PtSn4 [Ccce]
functional: DFT (r2SCAN)
ΔHf: -0.2 eV atom⁻¹

RbLuSe2 [R-3m]
functional: DFT (r2SCAN)
volume per atom: 29 Å³/atom
observed: volume = 29.06 Å³/atom (153 K, diffraction)